First-principles data

With HSE12s, we obtain for ZnGaNO [#26] a theoretical smallest direct gap of 2.922 eV.
Calculations on the (001) surface of Ge₂Si₃ [#15] (9.3 Å layer with hydrogen surface passivation) with N12-SX yield a theoretical smallest direct gap of 2.639 eV.
In the lab, bulk ZnO (P63mc) shows a band gap of 3.4 eV. Calculations on the (11-20) surface of ZnO [R3m] (6.4 Å film) with HISS yield a theoretical smallest direct gap of 3.855 eV.
Calculations on the (100) surface of Sr₅Se₄Te [#87] (9.9 Å thick layer) with HSE12s+SOC yield a theoretical smallest direct gap of 3.084 eV.